DFT results

We ran DFT-PBEsol on InS in Pnnm (remark: doubtful: it relaxed to a cell whose proportions differ from the given one's by over 8%) and found that its volume per atom is 23.1 Å³ per atom. As measured, it has a volume of 23.29 Å³/atom (diffraction).
We ran DFT-PBEsol on PbTi2SnO6 in P4/mmm, tetragonal and found that its volume per atom is 11.9 Å³ per atom.